Computed values

At the r2SCAN level, Ba$_{4}$Zn in #139 shows a magnetic moment of 0.00 μB/atom.
At the HSE06 level, Sr$_{2}$Si$_{5}$N$_{8}$ in #9 shows a calculated band gap of 4.55 eV. In the lab, Sr2Si5N8 (orthorhombic, Pmn21) shows a band gap of 4.68 eV (powder, diffuse reflection spectroscopy).